crystal & space group & system & functional & remark & volume per atom [Å3/atom] & expt. \\
\hline
Y2C3N6 & C2/m & biaxial ε∥ = -2.4%, (001) plane & PBEsol & - & 12 & - \\
GaAlBNAs2 & Cm & - & N12 & - & 15 & - \\
Ba2N2H & C2/c & - & r²SCAN & - & 21 & - \\
GaGe2Sb & I-42d & - & HISS & - & 26 & - \\
Zn2Si2PSb3 & C2 & - & PBEsol0+SOC & - & 24 & - \\
MgCdZnO3 & R3m & - & PBEsol & - & 13 & - \\
La3P2Se & C2/m & - & HSE06 & - & 28 & - \\
Ti3Mn & Immm & at 4.5 GPa & PET-OMAD-S (machine-learned potential) & - & 14 & - \\
AgPtCu4 & F-43m & - & MS1 & - & 13 & - \\
Mo2STe3 & P-3m1 & -3% biaxial strain in the (0001) plane & LDA & - & 21 & - \\
Li2BaZrO4 & I-42m & - & r²SCAN & - & 14 & - \\
BaIrF6 & R-3m & -1.5% biaxial strain in the (11-20) plane & SevenNet-l3i5 (machine-learned potential) & - & 15 & unstrained BaIrF6 (R-3): volume = 14.38 Å³/atom (293 K, diffraction) \\
CsLuSeTe & R3m & - & r²SCAN & - & 35 & - \\
MgZnCd2Te4 & Cm & - & revPBE0 & - & 34 & - \\
MgWS4 & P2/c & - & BLYP & - & 22 & - \\
SiC & Pnnm & - & Tersoff (force field) & - & 10 & SiC (R3m): volume = 10.35 Å³/atom (diffraction) \\
CsYS2 & R-3m & - & LDA & - & 27 & - \\
CePdAs & P63/mmc & - & HSE06 & - & 22 & - \\
CsSrIrH6 & F-43m & - & mBEEF & - & 16 & - \\
Pt2SSe2Te & P3m1 & - & LDA & doubtful: it relaxed to a cell whose proportions differ from the given one's by over 8% & 20 & - \\
Sc4O4IBr3 & Cm & - & r2SCAN+D3(BJ) & - & 21 & - \\
Na2TeCl4I2 & I4/m & - & SevenNet-0+D3(BJ) (machine-learned potential) & - & 32 & - \\
Cu2ScAlSe4 & I-42m & - & r2SCAN+D3(BJ)+SOC & - & 22 & - \\
Mg6SnAl & P4/mmm & - & PET-MAD-S 1.6 (machine-learned potential) & - & 21 & - \\